Q: What does G₀W₀@r2SCAN give for Zn3BeTe4 [P-43m] (start: r²SCAN)?
A: The minimum direct G0W0 band gap (r2SCAN starting point) is 3.04 eV and the direct QP gap minus fundamental QP gap (G_0W_0 from r2SCAN) is 0.00 eV.

Experiment gives Al0.75Ga0.25N (alloy, wurtzite, P63mc) a band gap of 5.25 eV (film, 300 K, deep-UV photoluminescence).
Q: What does G₀W₀@r2SCAN give for the gallium aluminum nitride GaAl3N4 [I-42m] (start: r²SCAN)?
A: The minimum direct G0W0 band gap (r2SCAN starting point) is 5.29 eV and the direct QP gap minus fundamental QP gap (G_0W_0 from r2SCAN) is 0.01 eV.

In the lab, Ga4As3P (alloy, F-43m) shows a band gap of 1.72 eV (film, photoluminescence).
Task: estimate the G₀W₀@r2SCAN result for Ga4As3P [P-43m] (start: r²SCAN).
Answer: minimum direct G0W0 band gap (r2SCAN starting point) 1.80 eV and direct QP gap minus fundamental QP gap (G_0W_0 from r2SCAN) 0.00 eV